crystal	space group	case	functional	remark	result	observed
trigonal Be2LiP2	P-3m1, no. 164	-	r²SCAN	-	mass per unit volume 2.07 g/cm³; formation energy with respect to competing phases 109 meV per atom; cohesive energy 3.62 eV atom⁻¹; total density of states (TDOS) at EF 0.28 per eV per atom	-
tetragonal CuAcSi3	I4mm, no. 107	-	GGA-PBEsol	-	E_f -0.4 eV atom⁻¹	-
hexagonal barium iodide	-	-	r²SCAN, for one domain at 0 K	-	abs(d33) 0.0 pC/N	-
tetragonal sodium magnesium phosphate	I-4, no. 82	-	r²SCAN	without LO-TO splitting	highest phonon wavenumber at q = 0 (without LO–TO splitting) 1037 cm-1	-
rhombohedral AuBaHSe	R3m, no. 160	-	HSE	-	mean atomic volume 32 A^3/atom	-
cubic BePdAs	F-43m, no. 216	-	GGA-PBEsol	-	logarithmic average phonon frequency ω_log 10.8 meV; clean-limit London penetration depth 37 nm; ξ0 (clean limit) 85 nm; spread of SC gap Δ(k) over the FS 31 %; product λ⟨ω²⟩ of EPC constant and mean square phonon frequency 317 meV²	-
tetragonal In5Ti2	P4/mbm, no. 127	-	r²SCAN	-	E_f -0.3 eV atom⁻¹	-
tetragonal CoLaSi3	I4mm, no. 107	-	GGA-PBEsol	-	smallest principal value of the phonon-limited resistivity tensor at room temperature 24.54 μΩ cm; maximum-to-minimum directional resistivity ratio 1.35; resistivity due to phonon scattering at 77 K, calculated with Ziman's formula 2.65 μΩ cm; phonon-limited TCR at room temperature 0.40 % per K; electron momentum relaxation time at room temperature (Drude model) 12.8 fs; Drude plasma frequency ωp from PBEsol 3.76 eV	-
monoclinic Ba2GeSiO6	Cm, no. 8	-	r²SCAN+rVV10	-	mean atomic volume 16 A^3/atom	-
monoclinic LuRb3F6	P2_1/c, no. 14	-	r²SCAN	-	mean atomic volume 20 A^3/atom	-
Li3CrF6	Pna21	-	r²SCAN+U	-	mean atomic volume 10 A^3/atom	-
orthorhombic LiNaO	Cmce, no. 64	-	r²SCAN+U	-	magnetization M 0.0 μB per atom	-
tetragonal InCdPt	P4/nmm, no. 129	-	GGA-PBEsol	-	electrical resistivity at 300 K 6 μΩ cm	-
trigonal La2H3	P-3m1, no. 164	-	r²SCAN+rVV10	-	transport spin polarisation Pt (negative for minority spin) 23 %; root-mean-square band velocity at EF 3.45 10⁵ m/s; minimum plasma energy ħω_p over all directions 2.77 eV; ρ0λ 19.7 10⁻¹⁶ Ω m²; ρλ along the best axis 18.6 10⁻¹⁶ Ω m²; resistivity × electron MFP, worst axis 22.6 10⁻¹⁶ Ω m²	-
cubic Ru4AcLa	F-43m, no. 216	-	r²SCAN	-	magnetization M 0.6 μB per atom	-
hexagonal Au3Ba	P6/mmm, no. 191	-	r²SCAN	-	mass per unit volume 10.74 g/cm³; formation energy with respect to competing phases 44 meV per atom; cohesive energy 3.66 eV atom⁻¹; total density of states (TDOS) at EF 0.36 per eV per atom	-
CaRhIr	Imma	-	GGA-PBEsol	-	electrical resistivity of a square nanowire 8 nm wide at room temperature 83.4 μΩ cm	-
beta-aluminum titanate	Cmcm, no. 63	-	r²SCAN with independent particles and HSE06's gap, at long wavelengths	-	long-wavelength birefringence in the independent-particle approximation 0.102; n(0) (IPA) 1.91	refractive index = 2.025 (at 589 nm, least principal value)
monoclinic antimony sulfoiodide	C2/m, no. 12	-	optB86b-vdW	-	computed E_gap 1.3 eV	SbSI (Pnma): band gap = 1.9 eV (powder, room-temperature diffuse reflectance)
hexagonal ordered ZrSb0.5P0.5	P6_3/mmc, no. 194	-	GGA-PBEsol	-	electrical resistivity at 300 K 27 μΩ cm	-
rhombohedral Al3Ca2Li	R-3m, no. 166	-	r²SCAN	-	mean atomic volume 22 A^3/atom	-
Cs2UO4	I4/mmm	-	r²SCAN+rVV10	-	magnetization M 0.0 μB per atom	-
tetragonal silver tetraiodomercurate	I-42m, no. 121	-	at 0 K, r²SCAN+rVV10	-	maximum clamped Pockels coefficient r^S 11.53 pm/V; maximum clamped electro-optic figure of merit n³r 136.2 pm/V; best-direction ratio of clamped n³r to the dielectric constant along the field 16.81 pm/V	-
RhVO4	I41md	-	HSE	-	computed Eg^dir 1.38 eV	-
Bi2SnSe4	R3m	-	r²SCAN	-	magnetization M 0.0 μB per atom	-
La2Zn17	R-3m	-	r²SCAN	-	E_f -0.3 eV atom⁻¹	formation enthalpy = -473.2 kJ/mol (powder, 298 K, solution calorimetry in liquid tin)
monoclinic Cs2GeSbAs	C2/m, no. 12	-	r²SCAN+rVV10	-	E_f -0.5 eV atom⁻¹	-
rhombohedral GePBr7	R3, no. 146	-	r²SCAN+rVV10	-	magnetization M 0.0 μB per atom	-
BaGaH5	F-43m	-	r²SCAN	-	mass per unit volume 4.11 g/cm³; formation energy with respect to competing phases 15 meV per atom; cohesive energy 2.69 eV atom⁻¹	-
monoclinic Be2Rb2O3	P2_1/c, no. 14	-	r²SCAN+rVV10	-	magnetization M 0.0 μB per atom	-
Ti2TcH2	I4/mmm	-	r²SCAN	-	mass per unit volume 6.35 g/cm³; formation energy with respect to competing phases 19 meV per atom; total density of states (TDOS) at EF 0.27 per eV per atom	-
rhombohedral Ta2MgTlO6	R3, no. 146	wavelength: 633, thickness: 200	r²SCAN, from the optical spectrum	-	plasma frequency of the conduction electrons 1.54 eV	-